DFT results

When ferroelectric perovskite TiCdO3 in Pna21 is calculated with HSE06, the theoretical least direct gap is 4.03 eV, the density is 6.30 g/cm³ and the energy above competing phases is 39 meV/atom. Experimentally, TiCdO3 (orthorhombic, Pnma) has a density of 6.5 g/cm³ (298 K). Experimentally, TiCdO3 (Pnma) has a band gap of 2.8 eV (powder, diffuse reflectance). We ran r2SCAN on AgZn2O(BO3) in P21/c and found that its shear modulus is 24 GPa and its Young's modulus is 66 GPa. We ran r2SCAN on Y2Rh in I4/mcm and found that its density is 6.30 g/cm³, its energy above competing phases is 60 meV/atom, its cohesive energy is 5.17 eV/atom and its states at Fermi level is 1.01 per eV per atom. When the monoclinic Nb6C5 (131) surface is calculated with BEEF-vdW, on RPBE's structures, the adsorption energy of H by BEEF-vdW is -0.50 eV, the adsorption energy of OH by BEEF-vdW is -0.87 eV and the adsorption energy of H less that of OH by BEEF-vdW is 0.37 eV. When Cu2SrGeS4 in P3221 is calculated with HSE06, the formation energy is -0.94 eV/atom. We ran r2SCAN+U on CrAlPt2O8 in Immm and found that its shear modulus is 107 GPa and its Young's modulus is 279 GPa. We ran r2SCAN+D4 on TaHfSe in P4/nmm and found that its bulk modulus is 65 GPa. We ran r2SCAN on P_i in ZnRu2Sc3 in P4/mmm and found that its binding energy of one added P atom is -0.27 eV, its volume that one added P atom takes up is 22.4 Å³ and its change of the cell's net moment with one P atom added is 0.00 μB. When Cd as a dilute alloying solute in AlNb3C2 in P63/mmc is calculated with r2SCAN, the heat of solution of Cd on Al's site is 0.52 eV, the heat of solution of Cd on Al's site at saturation is 0.52 eV and the change of volume by one atom of Cd on Al's site is 4.8 Å³. We ran r2SCAN+rVV10 on cubic antiperovskite SnCa3O (spin-restricted) and found that its volume is 22.1 Å³/atom. In the lab, SnCa3O (Pm-3m) shows a volume of 22.59 Å³/atom (diffraction). We ran r2SCAN on Rh2Ca3P2 in Pbcm and found that its density is 4.65 g/cm³, its energy above competing phases is -14 meV/atom, its cohesive energy is 4.51 eV/atom and its states at Fermi level is 0.22 per eV per atom. When 2H-GdI2 is calculated with r2SCAN+rVV10, the density is 6.24 g/cm³, the energy above competing phases is -71 meV/atom and the cohesive energy is 3.93 eV/atom.